Pt4GeSn in P-6m2 | GGA-PBE | density of states within about 0.2 eV of the Fermi energy: 0.525 states/eV per atom
orthorhombic CdZnO₂ (cadmium zinc oxide) in #26, (010)-plane biaxial strain: +2.25% | PET-OMat-S (machine-learned potential) (remark: without LO-TO splitting) | highest optical phonon frequency at Γ: 485 cm-1
orthorhombic KLaHf₂O₆ (potassium lanthanum hafnium oxide) in #25 | GGA-PBEsol | calculated band gap Eg: 3.51 eV
MgCdZn2S4 in P3m1, +2% biaxial strain in the (0001) plane | GGA-PBEsol (remark: without LO-TO splitting) | highest optical phonon frequency at Γ: 366 cm-1
tetragonal tantalum dioxyfluoride in #123 | HSE06@PBE | calculated min. direct gap: 4.388 eV [experiment: TaO2F (Pm-3m): optical gap 4.1 eV (powder, diffuse reflectance)]
trigonal TaNb₄CrN₆ (tantalum niobium chromium nitride) in #156, -0.8% uniaxial strain parallel to [112̄0] | r²SCAN | average Poisson strain: 0.164 %
AlGa2N3 in P-3m1 | GW (G₀W₀@PBEsol) | calculated min. direct gap: 3.522 eV [experiment: AlGa2N3 (alloy, P63mc): band gap 4.09 eV (film, photoluminescence peak)]
monoclinic La₄PdNiO₈ (lanthanum palladium nickel oxide) in #12 | r²SCAN+rVV10 (remark: not the ground state; doubtful: it includes the strain energy of another functional's geometry) | ΔEf: -2.83 eV per atom
rhombohedral intermetallic Fe₂Co₃Pt₃ in #166 | RPBE | calculated band gap Eg: 0.00 eV
trigonal GaIn₂P₂As in #156 | MACE-MPA-0 (machine-learned potential) | volume: 25.7 Å3/atom
tetragonal Mg₄NAsCl₂ in #119 | PET-OMAD-S (machine-learned potential) | lowest zone-center optical phonon frequency (negative if imaginary): -176.8 cm-1
YInN2 in R-3m | GGA-PBE | reciprocal of the direction-averaged inverse hole effective mass: 0.618 mₑ
MgZn2S2Se in P3m1 | LDA | reciprocal of the direction-averaged inverse hole effective mass: 0.332 mₑ
orthorhombic Sn₃SiGe₂ in #44, (001)-plane biaxial strain: -1% | LDA | strain energy Es: 1.718 meV atom⁻¹ | average in-plane normal stress (+ tensile, − compressive): -1.048 GPa
NiAs-type CrSb in P63/mmc | GGA-PBEsol | lowest zone-center optical phonon frequency (negative if imaginary): 142.2 cm-1
trigonal intermetallic WMoAl₁₀ in #149, (0001)-plane biaxial strain: +2% | revPBE | density of states within about 0.4 eV of the Fermi energy: 0.201 states/eV per atom